{"compound": "rhombohedral LaOF", "space_group": "R-3m, No. 166", "method": "r2SCAN", "volume [Å³/atom]": 15.9, "experiment": "volume = 15.96 Å³/atom (diffraction)"}
{"compound": "AlCuTi2", "space_group": "P4/mmm, No. 123", "method": "PBEsol", "lattice constant a [Å]": 2.793, "lattice constant c [Å]": 15.14}
{"compound": "rhombohedral Sb2Te3", "space_group": "R-3m", "system": "neutral Sb vacancy, under +2% of biaxial strain in the (0001) plane, 35-atom cell", "method": "PBE+D3(BJ)", "mean outward shift of the defect site's first shell of neighbours [Å]": 0.002, "largest shift of a host atom [Å]": 0.147}
{"compound": "chalcopyrite ZnGeAs2", "system": "neutral vacancy on the As sublattice, 32-atom cell, chemical potentials of the pure elements", "method": "r2SCAN", "formation energy [eV]": 2.20}
{"compound": "trirutile-type Ta2MgO6 (001)", "system": "4.6 Å slab", "method": "PBEsol", "ionization energy [eV]": 7.30}
{"compound": "GaInTl2Se4", "space_group": "I-42m, No. 121", "method": "PBEsol", "computed band gap [eV]": 0.56}
{"compound": "Co9S8", "space_group": "I4/mmm, No. 139", "system": "P at the S position (5-fold site), 1 out of 16", "method": "LDA", "density of states within about 0.4 eV of the Fermi level [states/eV per atom]": 0.413}
{"compound": "rock salt BiSc (001)", "system": "8.9 Å slab", "method": "MS2", "density of states within about 0.2 eV of the Fermi level [states/eV per atom]": 0.177}
{"compound": "epsilon-Ti2N", "space_group": "P4_2/mnm, No. 136", "method": "RPBE", "remark": "doubtful: it includes the strain energy of another functional's geometry", "formation energy [eV/atom]": -1.19, "experiment": "formation enthalpy = -397.4 kJ/mol (handbook value quoted as experimental)"}
{"compound": "Zn2Cd2MgTe5 (11-20)", "space_group": "R3m, No. 160", "system": "6.7 Å slab", "method": "HSE06", "ionization energy [eV]": 5.83}
{"compound": "Co2Ir", "space_group": "P-3m1, No. 164", "system": "at a (0001) biaxial strain of -0.8%", "method": "r2SCAN", "density of states within about 0.4 eV of the Fermi level [states/eV per atom]": 0.923, "spin polarisation near the Fermi level [%]": -30.19, "largest spin moment on one atom [μB]": 1.909}
{"compound": "Al6Cu (100)", "space_group": "C2/m, No. 12", "system": "11.2 Å slab", "method": "PBEsol", "mean distance to the nearest neighbour [Å]": 2.655, "distance between the film's outermost nuclei [Å]": 9.636, "shortest distance between two atoms [Å]": 2.597}
{"compound": "PdPtMgCa2 (100)", "space_group": "Imm2, No. 44", "system": "6.5 Å slab", "method": "PBE", "work function [eV]": 3.52}
{"compound": "NbZrHfN3", "space_group": "Imm2, No. 44", "method": "PET-OMat-S (machine-learned potential)", "remark": "without LO-TO splitting", "highest zone-center phonon frequency [cm-1]": 531}
{"compound": "In2PBr", "space_group": "Pmn2_1, No. 31", "system": "sheet, 1 monolayer", "method": "LDA", "ionization energy [eV]": 5.71}
{"compound": "zinc blende CdS (110)", "space_group": "F-43m, No. 216", "system": "16.8 Å slab", "method": "PBE", "ionization energy [eV]": 5.99, "experiment": "CdS (phase not stated): ionisation energy = 6.7 eV (single crystal, (110) face, 1x1 surface)"}
{"compound": "BaZn2", "space_group": "Imma", "system": "Ca substituting for Ba, 1 in 8", "method": "PBE", "lattice constant a [Å]": 5.000, "lattice constant b [Å]": 8.074, "lattice constant c [Å]": 7.808, "mean distance from the doped site to its 18 nearest neighbours [Å]": 3.706, "change in volume per atom [%]": -8.639}
{"compound": "ordered InP0.75As0.25", "space_group": "I-42m, No. 121", "method": "r2SCAN", "lattice constant a [Å]": 5.958, "lattice constant c [Å]": 11.89}
{"compound": "AgAuI2 (11-20)", "space_group": "R3m, No. 160", "system": "6.8 Å slab", "method": "PBE0@PBE", "remark": "doubtful: the cells may differ in a second way, such as a distortion that only some of them made, so their differences needn't come from the stated change", "computed band gap [eV]": 3.24}
{"compound": "Cr3S4-type Co3Se4", "method": "PBE", "lattice constant a [Å]": 11.84, "lattice constant b [Å]": 3.553, "lattice constant c [Å]": 6.144, "density [g/cm³]": 7.242, "mean distance to the nearest neighbour [Å]": 2.380, "β of the conventional cell [°]": 119.0, "experiment": "a = 12.1, b = 3.57, c = 6.18 Å (powder, diffraction, on the paper's own axes); Co3Se4 (bornhardtite, Fd-3m): density = 6.166 g/cm³ (calculated from X-ray cell)"}
{"compound": "In5As3Sb2", "space_group": "I-4m2", "system": "(100) surface, 4.4 Å film", "method": "r2SCAN", "mean distance to the nearest neighbour [Å]": 2.656, "distance between the film's outermost nuclei [Å]": 3.385, "shortest distance between two atoms [Å]": 2.587}
{"compound": "SiSn", "space_group": "P63mc", "system": "(11-20) surface, 4.2 Å film, hydrogen-capped", "method": "r2SCAN", "distance between the film's outermost nuclei other than H [Å]": 2.075, "shortest distance between two atoms other than H [Å]": 2.578}
{"compound": "Al2Ga2PAs3", "space_group": "P3m1, No. 156", "system": "neutral vacancy on the As sublattice (next to 1 Al and 3 Ga), 32-atom cell, chemical potentials of the pure elements", "method": "PBE", "formation energy [eV]": 3.05}
{"compound": "rock salt TiN (110)", "space_group": "Fm-3m, No. 225", "system": "4.5 Å slab", "method": "PBEsol", "work function [eV]": 3.33, "experiment": "TiN (Fm-3m): work function = 4.7 eV"}